We ran OFR2 on AuLaSn (P6₃mc) (-1% biaxial strain in the (0001) plane) and found that its computed band gap is 0.00 eV.
We ran PBEsol on BC₃Nb₂Ta₂W₄ (Cm) and found that its longitudinal speed of sound in a polycrystal is 5.949 km/s, its transverse speed of sound in a polycrystal is 3.393 km/s and its elastic Debye temperature is 476.5 K.
We ran vdW-DF-cx on FLaS₂Sr (P4/nmm) and found that its computed smallest direct gap is 0.204 eV.
We ran rSCAN on Al₅Ni₂Ru₃ (P4/mmm) and found that its energy of formation is -0.71 eV per atom.
When O₈Si₃W (Immm) is calculated with SevenNet-l3i5 (machine-learned potential), the shear modulus (Hill average) is 116.1 GPa, the Young's modulus (Hill average) is 300.1 GPa, the Poisson's ratio (Hill average) is 0.293, the longitudinal speed of sound in a polycrystal is 8.147 km/s, the transverse speed of sound in a polycrystal is 4.411 km/s and the elastic Debye temperature is 699.7 K.
We ran rVV10 on HgS₃Sb (Cmc2₁) and found that its density of states within about 0.2 eV of the Fermi level is 0.468 states/eV per atom.
We ran r²SCAN on beta-Sn (-1.2% biaxial strain in the (100) plane) and found that its volume is 27.2 Å³ per atom. Measurements on unstrained Sn (I41/amd) find a volume of 27.05 Å³/atom (diffraction).
When AsGe₂Hg₂Sb₃ (C2) is calculated with PET-OMat-S (machine-learned potential) (remark: without LO-TO splitting), the top optical phonon is 222 cm⁻¹.
When BaCa₂O₃ (Immm) is calculated with MS1, the hole mass (harmonic mean over directions) is 1.123 m_e.
When A15 Cr₃Ir is calculated with LDA, the lowest optical phonon at the zone centre (negative if imaginary) is 99.66 cm⁻¹.
We ran PBEsol on As₂Ga₃InSb₂ (R3m) (+3% biaxial strain in the (11-20) plane) (remark: without LO-TO splitting) and found that its top optical phonon is 234 cm⁻¹.
When AgCs₃K₂Sb₂ (R3̄m) is calculated with OFR2, the energy of formation is -0.48 eV per atom.
We ran rSCAN on MgSSeZn (I4₁md) and found that its computed band gap is 1.04 eV.
When MoTa₄ (R3̄m) is calculated with rev-vdW-DF2, the density of states within about 0.2 eV of the Fermi level is 1.065 states/eV per atom.
When AlBGaP₂Sb (C2) is calculated with LDA, the energy of mixing from GaAlBP3 and GaAlBSb3 in the Imm2 structure is 71.21 meV/atom.
When B₂CIr₂La (I4/mmm) is calculated with HSE06, the computed band gap is 0.00 eV.
We ran r²SCAN on BCuTi (P3̄m1) and found that its resistivity times mean free path, ρλ (along c) is 57.52 10⁻¹⁶ Ω m².
We ran r²SCAN on Ag₄S₅Se₃Si₂Zn₂ (P1) and found that its volume is 22.0 Å³ per atom.
We ran r²SCAN on BaGe₂PdSi (I4mm) (+1% biaxial strain in the (100) plane) and found that its lowest optical phonon at the zone centre (negative if imaginary) is 106.0 cm⁻¹.
When HfSnTi₂ (Cmcm) (on the lattice of Ti2TaSn) is calculated with PBEsol, the electron-phonon coupling constant λ is 0.338 and the electrons' mean free path at 300 K is 4.730 nm.
We ran HSE06 on Mg₆O₇Zn (Immm) and found that its computed band gap is 5.35 eV.
When AlIrLi₂O₄ (P2/m) (-2% biaxial strain in the (100) plane) is calculated with r2SCAN+SOC, the volume is 8.7 Å³ per atom.
When Ca₄HIN₂ (R3̄m) is calculated with PBEsol, the static permittivity is 16.2.
We ran HISS on CaTiPt2Ga (I-4m2) and found that its computed band gap is 0.00 eV.